Calculated properties

Crystal, Symmetry, Case, experimental value, Theory, Volume [Å³/atom]
CuHSe, "Ama2, #40", -, -, PBEsol, 14.6
ScCrW4, "Cm, #8", at 6 GPa, -, PBEsol, 15.1
SrCaCo4As4, "I422, #97", -, -, r²SCAN, 16.5
TiGeO4, "I-4, #82", +1.5% biaxial strain in the (001) plane, -, PBEsol, 21.6
Ag2Cu3, "I4/mmm, #139", -, -, BEEF-vdW, 14.9
AgGaSe2, P-4m2, -, AgGaSe2 (I-42d): volume 24.26 Å³/atom (diffraction), SevenNet-0 (machine-learned potential), 25.8
LaCdIn5, P4/mmm, -, -, SevenNet-0 (machine-learned potential), 27.5
TiIrSi, "Pnma, #62", +0.5% uniaxial strain along [001], -, r²SCAN, 14.5